Computed values

According to r²SCAN+rVV10, orthorhombic Mg₂CdTeS₂ [Cmc2₁] has a V/N of 26.2 Å³/atom.

According to r2SCAN, tetragonal Mg₂VRh₅B₂ [P4/mbm] has an enthalpy of formation of -0.59 eV/atom.

According to r²SCAN+rVV10, tetragonal La₂ZnSnBi₃ [P4̄m2] has a V/N of 29.9 Å³/atom.

According to r2SCAN, tetragonal BaPdSi₃ [I4mm] has a V/N of 19.9 Å³/atom.

At the anisotropic Eliashberg theory in r²SCAN level, cubic Y₆Ga₂N [Fm3̄m] shows an anisotropic Migdal–Eliashberg critical temperature Tc (r²SCAN, SOC-corrected where applicable) of 1.0 K.

According to r2SCAN, a (131)-oriented surface of orthorhombic ZrTi₂Sb [Cmcm] has an E_vac − EF of 4.03 eV.

According to r2SCAN, SrAg5 [P6/mmm] has a bulk modulus B0 of 70 GPa.

According to r²SCAN with the gap of HSE06, with independent particles, pyrochlore Ca₂Nb₂O₇ has a maximum principal long-wavelength index of refraction of 2.15 and a single-oscillator energy E0 of 7.5 eV.

According to r2SCAN, orthorhombic Tb₃GaO₆ [Cmc2₁] has a V/N of 13.4 Å³/atom. When Tb3GaO6 (Cmc21) is measured, the volume is 13.64 Å³/atom (diffraction).

According to r2SCAN, TaCuGe [Pnma] has a V/N of 14.6 Å³/atom.

At the r2SCAN level, SrSb3O7 [Pnma] shows a largest site-resolved magnetic moment of 0.10 μB, a magnetisation μ0M of 0.00 T, an absolute value of the spin polarization at EF of 0.00 % and an energy change from FM to the most stable non-FM ordering of -6 meV per magnetic atom.

According to r²SCAN+U, tetragonal spinel CoMn₂O₄ has a minimum optical phonon frequency at q = 0 of 128 1/cm.

According to HSE06, monoclinic KVO₂(SeO₄)·H₂O [P2₁/c] has an enthalpy of formation of -1.46 eV/atom.

According to r2SCAN, orthorhombic BaSn₂S₅ [Pccn] has a lattice contribution to the thermal conductivity along a at 300 K (Boltzmann transport, r2SCAN functional) of 2.04 W/(m K), a BTE-calculated b-direction phonon thermal conductivity κph at 300 K in r2SCAN of 1.23 W/(m K), a c-axis lattice thermal conductivity at 300 K from the Boltzmann transport equation with r2SCAN of 0.59 W/(m K), a Λ50 at 300 K (phonon BTE, r2SCAN) of 19.1 nm, a lattice contribution to the thermal conductivity at 300 K (directional average, single isotope per element, r2SCAN + BTE) of 1.30 W/(m K) and a relative weight of four-phonon processes in the scattering of heat-conducting phonons at 300 K (r2SCAN Boltzmann transport) of 8.1 %.

According to r2SCAN, a (112)-oriented surface of tetragonal SrCu₂Si₂ [I4/mmm] has an E_vac − EF of 3.86 eV.

According to Boltzmann equation in PBEsol, rhombohedral RbLuO₂ [R3̄m] (temperature: 300) has an average lattice thermal conductivity at 300 K from the Boltzmann transport equation (PBEsol) of 7.98 W/(m K), a smallest principal value of the PBEsol BTE lattice thermal conductivity tensor at 300 K of 4.47 W/(m K), a κL,max/κL,min at 300 K from the PBEsol phonon BTE of 2.18, a mean relative phonon linewidth at 300 K (BTE, PBEsol) of 2.06 % and a relative contribution of phonon coherences to the lattice thermal conductivity at 300 K (BTE, PBEsol) of 1.87 %.

At the r2SCAN level, the (110) surface of Ca2GeO4 [Cmc21] shows a surface formation energy of 0.77 J/m2.

According to r²SCAN+rVV10, a (110)-oriented surface of tetragonal Cu₃SbTe₄ [I4̄2m] has a surface formation energy of 0.43 J/m2.

According to HSE06+D3, Cs2S3 [Cmc21] has an enthalpy of formation of -1.02 eV/atom.

According to r2SCAN, rhombohedral ordered Mg₀.₈Hg₀.₂S [R3m] has a net magnetic moment μ of 0.00 μB per atom.

According to r2SCAN, tetragonal Pd₃Zn [I4/mmm] has a modulus of elasticity in shear of 41 GPa and an E of 114 GPa.

At the r2SCAN level, a (170)-oriented surface of orthorhombic Sr₃Pd₂As₃ [Cmcm] shows an E_vac − EF of 3.35 eV.

At the r2SCAN level, monoclinic ScNb₄C₄ [C2/m] shows a V/N of 12.5 Å³/atom.

According to r²SCAN, with independent particles, orthorhombic Nd₂Pt₃P [Fmmm] has an imaginary refractive index k of the film at 365 nm of 2.32 and a film RI at 365 nm of 2.31.

At the Meep, on r²SCAN with the gap of HSE06 level, orthorhombic TiGeO₄ [Cmmm] shows an efficiency η of a metalens zone (λ = 633 nm) of 41.1 %.

At the r2SCAN level, a (010)-oriented surface of orthorhombic Sc₇Co₂Te₂ [Imm2] shows a surface formation energy of 0.81 J/m2.

At the r²SCAN, from the optical spectrum level, tetragonal LaMnPN [P4/nmm] shows a plasma frequency of the conduction electrons of 2.15 eV.

At the r²SCAN+U level, SrCu(SeO3)2 [C2/c] shows a largest site-resolved magnetic moment of 0.69 μB, a magnetisation μ0M of 0.00 T and an energy change from FM to the most stable non-FM ordering of -4 meV per magnetic atom.

According to r2SCAN, trigonal Mo₂Si [P3̄1m] has a r2SCAN square-wire resistivity ρ (w = 8 nm, T = 300 K, any SOC correction included) of 41.5 μΩ-cm, a r2SCAN Drude scattering time τ of electrons at 300 K, including any SOC correction of 11.1 fs, a ρph(77 K) from Ziman's formula (r2SCAN, with any SOC correction) of 6.93 μΩ-cm, a Drude plasma energy at the r2SCAN level, with any correction for the spin-orbit interaction of 3.23 eV, a phonon-limited (1/ρ)(dρ/dT) at T = 300 K of 0.368 % per K and a resistivity anisotropy ρ_max/ρ_min (r2SCAN, with any spin-orbit correction) of 2.11.

At the r2SCAN level, KNaMg2Si4O10F2 [C2/m] shows a bulk modulus B0 of 74 GPa.

At the r2SCAN level, a (001)-oriented surface of monoclinic Sc₂Hf₃Ge₄ [P2₁/c] shows a surface formation energy of 1.69 J/m2.

According to r²SCAN+DMFT at 600 K with no U on the anions, paramagnetic, from the conductivity under 0.5 eV, tetragonal Ti₅N₄ [I4/m] (double counting: following, bands: r2scan, kelvin: 600, wavelength: 5000) has a ħω_p (DMFT, σ(ω) integrated from 0 to 0.5 eV) of 4.46 eV.